crystal	space group	case	lab value	theory	result
chalcopyrite AgGaS$_{2}$	-	at the r2SCAN geometry	band gap = 2.73 eV	DD-RSH-CAM with spin-orbit coupling	calculated band gap 2.79 eV
spinel CdCr$_{2}$Se$_{4}$	#227	-	band gap = 1.3 eV (spinel, 298 K, approximate)	r2SCAN+rVV10	calculated least direct gap 1.03 eV
orthorhombic PbCl$_{2}$	-	-	volume = 25.91 Å³/atom (diffraction)	MS2	volume 26.4 Å³/atom
NaAsSe2	Pbca	-	volume = 26.13 Å³/atom (diffraction)	vdW-DF3-opt2	volume 25.7 Å³/atom